Calculated properties

Within r2SCAN meta-GGA, a slab model of the (001) surface of RbSe2Ti (with a thickness of about 8 Å, orientation given in the ordered crystal's own axes) is found to have an EA of 3.9 eV.

Within WC, the tetragonal hafnium(IV) oxide(1 0 0) surface (8.9 Å thick film) (remark: doubtful: it includes the strain energy of another functional's geometry) is found to have a surface energy per unit area of 1.6 J m-2.

Within PBEsol0, a S-for-O substitution (site 1 of 3) in double perovskite CaO6Sr2W (No. 14) (1 of 24 replaced) (remark: doubtful: the cell isn't fully relaxed) is found to have a computed widest band gap in the vicinity of the Fermi level of 4.492 eV and a computed gap between the highest occupied and lowest unoccupied levels of 4.492 eV. As measured, undoped CaO6Sr2W (double perovskite, P21/c) has a band gap of 3.51 eV (powder, optical gap quoted from earlier work).

A Hf-for-Ta substitution in Mn2O7Ta2 (No. 12) (1 of 6 replaced) was studied in MGGAC (remark: not the ground state), where its total spin magnetic moment of the cell equals 29 μB and its largest on-site spin moment equals 4.577 μB.

A P-for-O substitution (site 3 of 4) in AsNbO4 (No. 7) (1 of 16 replaced) was studied in optB88-vdW, where its total spin magnetic moment of the cell equals 1 μB and its largest on-site spin moment equals 0.654 μB.

Within OFR2, a neutral Pt-on-Cu antisite in MoPt9Cu2 (P4/mmm) (48-atom cell) is found to have a density of states N(E) averaged over approximately EF ± 0.4 eV of 1.009 states/eV per atom.

Within DFT (PBEsol), NiY2Zn (No. 225) is found to have a density of states N(E) averaged over approximately EF ± 0.4 eV of 0.708 states/eV per atom.

A C-for-N substitution in barium hydride nitride (No. 160) (1 of 7 replaced) was studied in MACE-MPA-0 (machine-learned potential), where its ΔE_sub equals 3.1 eV.

AlCu4Ti2W (No. 11) was studied in HSE06 hybrid DFT (remark: doubtful: it includes the strain energy of another functional's geometry), where its E_f equals 0.0 eV per atom.

Within PET-OMat-S (machine-learned potential), a Cd-for-Pd substitution in Pd2Sn3Y3 (No. 157) (1 of 6 replaced) is found to have a ΔE_sub of 1.6 eV.

Within r2SCAN meta-GGA, Al3PdZr2 (No. 194) is found to have a unit-cell parameter a of 5.354 angstrom and a length of lattice vector c of 8.351 angstrom.

Within DFT (PBEsol), neutral O at an interstitial site in SnTi2 (No. 139) (27-atom cell, Sn-rich growth conditions) is found to have a formation energy E_f of -4.6 eV.

the CCrMoN(11-20) surface (No. 164) (4.1 Å thick film) was studied in r²SCAN+rVV10 (remark: doubtful: it includes the strain energy of another functional's geometry), where its surface energy per unit area equals 3.4 J m-2.

the iron monoaluminide(1 1 0) surface (No. 74) (9.6 Å thick film) was studied in rMS-RPBEl (remark: doubtful: it includes the strain energy of another functional's geometry), where its surface energy per unit area equals 2.1 J m-2.

Within DFT (PBEsol), MgIrNiGa (F-43m) is found to have a compression modulus of 169 GPa.

Within r2SCAN meta-GGA, the cerium disilicide(1 1 0) surface (No. 141) (8.6 Å thick film) is found to have a mean nearest-neighbor separation of 2.580 angstrom, a slab thickness between the outermost nuclei of 7.247 angstrom and a closest atom–atom distance of 2.312 angstrom.

Within PBEsol+D3(BJ)-ATM, the Ba2P(0 0 1) surface (No. 227) (13.1 Å thick film) is found to have a surface energy per unit area of 0.5 J m-2.

the CVZr2(11-20) surface (No. 194) (8.0 Å thick film) was studied in r2SCAN meta-GGA (remark: doubtful: the cells may differ in a second way, such as a distortion that only some of them made, so their differences needn't come from the stated change), where its magnetic moment equals 0.5 Bohr magnetons per atom.

Within DFT (PBEsol), AuNb (No. 123) is found to have a lowest zone-centre optic mode frequency (negative when imaginary) of 132.5 cm^-1.

Within r2SCAN meta-GGA, an Au-for-Ag substitution in AZTS (No. 121) (1 of 8 replaced) is found to have a ΔE_sub of 0.6 eV.

Neutral P on the Ga site (site 1 of 2) in ordered In0.375Ga0.25Al0.375P (No. 6) (32-atom simulation cell, with respect to the elemental phases) was studied in HSE06 hybrid DFT (remark: doubtful: it includes the strain energy of another functional's geometry), where its formation energy E_f equals 3.0 eV.

Within HSE06 hybrid DFT, the neutral Pt self-interstitial in CaLa2Pt2 (No. 127) (30-atom simulation cell, with respect to the elemental phases) (remark: doubtful: it includes the strain energy of another functional's geometry) is found to have a formation energy E_f of -0.4 eV.

An Y-for-La substitution in I2La2Sn (No. 166) (1 of 14 replaced) was studied in vdW-DF-cx, where its computed gap between the highest occupied and lowest unoccupied levels equals 0.175 eV.

Within r2SCAN meta-GGA, Ba4Nb3O10 (No. 139) is found to have a density of states N(E) averaged over approximately EF ± 0.4 eV of 0.273 states/eV per atom.

A Pb-for-Fe substitution in iron orthovanadate (No. 30) (1 of 4 replaced) was studied in PBEsol+DMFT (remark: not the ground state), where its maximum long-time d-shell magnetic moment in the paramagnetic phase equals 4.659 μB and its max. instantaneous d moment equals 4.696 μB.

Br6K2V (No. 12) was studied in HSE06 hybrid DFT, where its unit-cell parameter a equals 12.57 angstrom, its lattice parameter b equals 7.557 angstrom, its length of lattice vector c equals 7.666 angstrom, its crystallographic density Dx equals 3.490 g/cm3, its mean nearest-neighbor separation equals 2.683 angstrom and its cell angle beta (conventional cell) equals 127.3 °.

Within r2SCAN meta-GGA, neutral Fe on the Ga site (next to 1 Fe, 1 Ga and 2 Ir) in FeGa4IrY2 (No. 38) (32-atom supercell) (remark: not the ground state) is found to have a density of states N(E) averaged over approximately EF ± 0.4 eV of 0.522 states/eV per atom, a DOS spin polarization near EF of -14.44 %, a total spin magnetic moment of the cell of 13.59 μB and a largest on-site spin moment of 3.106 μB.

H substituting for O (4-fold site) in In2Ge2O7 (Fd-3m) (1 in 28) was studied in HSE06 hybrid DFT, where its computed widest band gap in the vicinity of the Fermi level equals 3.391 eV and its computed gap between the highest occupied and lowest unoccupied levels equals 0.000 eV. Experiment gives undoped In2Ge2O7 (C2/m) a band gap of 4.43 eV.

Within r2SCAN meta-GGA, a neutral La-on-Na antisite (site 2 of 2) in KNa2LaCl6 (R3) (30-atom cell) is found to have an average outward displacement of the defect's nearest neighbors of 0.051 angstrom and a maximum displacement of a host atom from its unrelaxed position of 0.196 angstrom.

Within HSE06 hybrid DFT, a Se-for-Te substitution in Na2O6SiTe (No. 146) (1 of 4 replaced) is found to have a unit-cell parameter a of 4.926 angstrom, a length of lattice vector c of 15.99 angstrom, an average nearest-neighbor distance at the 6-coordinate dopant site of 1.801 angstrom and a lattice volume change on a per-atom basis of -1.923 %.

Mg2Pb2S5Sn (No. 160) was studied in r²SCAN+rVV10+SOC (remark: doubtful: it includes the strain energy of another functional's geometry), where its E_f equals -1.0 eV per atom.

SrSnS2 (P21/m) was studied in optB86b-vdW, where its hole conductivity effective mass (directional harmonic mean) equals 0.193 mₑ.